DFT results

We ran TPSS on Ba2BiTaO6 [P4/mmm] (at 8 GPa) and found that its calculated VBM–CBM gap is 0.0 eV. Experimentally, Ba2BiTaO6 (R-3) has a band gap of 3.2 eV (film, 40 nm, optical absorption). We ran MACE-MPA-0 (machine-learned potential) on Hf2ZrS6 [Immm, no. 71] and found that its volume per atom is 20 Å3/atom.